Formula & Symmetry & System & Method & Remark & Result & measured \\
\hline
MgCu & P4mm, No. 99 & - & r²SCAN & - & density of electronic states g(E) within roughly 0.4 eV on either side of the Fermi level 0.297 states/eV per atom & - \\
Ca6Ag6As5P & P-6 & - & GGA-PBE & doubtful: it includes the strain energy of another functional's geometry & excess enthalpy over a mechanical mixture of P$\bar{6}$2m CaAgP and P$\bar{6}$2m CaAgAs 0.563 meV/atom & - \\
Sc$_2$In$_2$AlGaN$_6$ & Cm, No. 8 & - & MACE-MPA-0 (machine-learned potential) & - & average volume per atom 13.8 A^3/atom & - \\
Zr3CN2 & P-3m1 & (10-10) surface, 11.3 Å film & PET-MAD-S 1.6 (machine-learned potential) & - & surface energy γ 2.89 J m-2 & - \\
LaPt$_4$In & F$\bar{4}$3m, No. 216 & neutral Pt vacancy defect, 24-atom cell, from the pure elements & GGA-PBE & doubtful: it includes the strain energy of another functional's geometry & E$_f$ 1.50 eV & - \\
GeBi$_2$Te$_4$ & - & 2D sheet & GGA-PBE & - & cell length a 4.364 angstrom; thickness between the outermost atoms 11.05 angstrom & - \\
CoSbO$_4$(110) slab & Imma, No. 74 & 6.3 Å film & GGA-PBEsol & - & average nearest-neighbor distance 1.885 angstrom; slab thickness between the outermost nuclei 4.552 angstrom; shortest nearest-neighbor distance 1.815 angstrom & - \\
InPS$_4$ & I$\bar{4}$, No. 82 & neutral S vacancy defect, 30-atom cell & HSE06 & - & calculated max. energy gap near E$_F$ 3.050 eV; calculated highest occupied to lowest unoccupied eigenvalue gap 3.050 eV & undoped InPS4 (I-4): band gap 3.44 eV \\
Na2Be2O3 & P21/c & (001) surface, 4.9 Å film & GGA-PBEsol & - & electron affinity 1.75 eV & - \\
Al2NP & R-3m & (11-20) surface, 6.3 Å film & GGA-PBEsol & - & surface energy γ 0.54 J m-2 & - \\
ordered NbAs$_{0.5}$P$_{0.5}$ & Cc, No. 9 & neutral P vacancy defect (site 1 of 2), 32-atom cell, from the pure elements & PET-MAD-S 1.6 (machine-learned potential) & - & E$_f$ 4.33 eV & - \\
aluminum monoxycarbide & P$\bar{6}$m2, No. 187 & Ti dopant on an Al site (next to 3 C and 2 O), 1 in 16 & GGA-PBE & - & total spin magnetic moment of the cell 0.924 μ_B; maximum local spin moment 0.607 μ_B & - \\